Simulation summary

crystal, symmetry, theory, result, expt.
Nb3Ti2B6, "Cmmm, No. 65", r²SCAN, ρ 6.34 g/cm^3; formation energy with respect to competing phases 19 meV/atom; cohesion energy 6.90 eV per atom; DOS(EF) 0.20 per eV per atom, -
rhombohedral YOF, R-3m, r²SCAN, formation energy from the elements -4.21 eV per atom, "formation enthalpy = -1235 kJ/mol (powder, 298 K, oxide melt drop solution calorimetry)"
MgCaSr, "P4/nmm, No. 129", r2SCAN+rVV10, G 10 GPa; modulus of elasticity 26 GPa, -
CuNi3, "I4/mmm, No. 139", r²SCAN, computed energy band gap 0.00 eV, -